1. tetragonal InAlSb2 (P-4m2, no. 115), temperature: 300, grain: 20: Boltzmann equation in PET-MAD, on a structure that the potential relaxed and DFT didn't mean LTC in 20 nm grains at 300 K from Boltzmann transport calculations using a machine-learned force field 2.48 W m-1 K-1
2. orthorhombic LuNiSi2 (Cmcm, no. 63): DFT (r2SCAN) E_f -0.81 eV/atom
3. In2V2O7 (Fd-3m): r2SCAN+U+rVV10 elastic shear modulus 70 GPa, elastic modulus 190 GPa
4. orthorhombic Ba2YGaTe5 (Cmc21, no. 36): DFT (r2SCAN) atomic volume 36.3 Å³ per atom [expt.: volume 34.73 Å³/atom (153 K, diffraction)]
5. monoclinic Cu2SiTe3 (Cc, no. 9), temperature: 300, mass of: Cu, mass: 9.0: Boltzmann equation in r2SCAN+rVV10, with Cu's mass set to 9 r2SCAN BTE 4ph share of heat-carrying phonon scattering at T = 300 K with mass substitution on one element 15.0 %, Λ50 at 300 K (phonon BTE, r2SCAN, mass of one element changed) 170.7 nm, κL along a at 300 K (BTE, r2SCAN, one element's mass modified) 17.90 W m-1 K-1, κL along b at 300 K (r2SCAN, phonon BTE, modified mass for one element) 16.21 W m-1 K-1, r²SCAN Boltzmann transport lattice thermal conductivity κ_lat along c at 300 K with an artificial mass for one element 16.66 W m-1 K-1
6. hexagonal Y2CTe (P63/mmc, no. 194): Boltzmann equation in r2SCAN wave-like tunneling fraction of the lattice thermal conductivity at 300 K from the Boltzmann transport equation with r2SCAN 3.00 %, mode-averaged phonon linewidth normalized by frequency at 300 K with the r2SCAN meta-GGA 2.4 %
7. tetragonal In2GeS (I-42d, no. 122): r2SCAN, on the structure from r2SCANh, of the electrons alone, at long wavelengths n_r2SCAN 3.466, birefringence calculated with r²SCAN 0.243
8. cubic KEuIrH6 (F-43m, no. 216): DFT (r2SCAN) E_f -0.62 eV/atom
9. cubic Ca6ZrO8 (Fm-3m, no. 225), temperature: 300, grain: 20, mass of: O, mass: 79.0: Boltzmann equation in r2SCAN, with O's mass set to 79 orientationally averaged lattice thermal conductivity κ_lat with boundary scattering in 20 nm grains and the mass of one element changed (r²SCAN-BTE, T = 300 K) 2.48 W m-1 K-1
10. tetragonal WNi9Ga2 (P4/mmm, no. 123): Ziman's formula (on r2SCAN's electron-phonon coupling, with PBEsol's spin-orbit correction) temperature coefficient of the phonon-limited resistivity at 300 K (r2SCAN, with any spin-orbit correction) 0.370 % per K
11. rhombohedral Ba2LaSbO6 (R-3, no. 148): DFT (r2SCAN) magnetization M 0.00 μ_B/atom
12. rhombohedral Sr6MgSn(BO3)6 (R-3, no. 148): hybrid DFT (HSE06) calculated direct band gap 6.13 eV, calculated band-gap energy (incl. SOC) 6.04 eV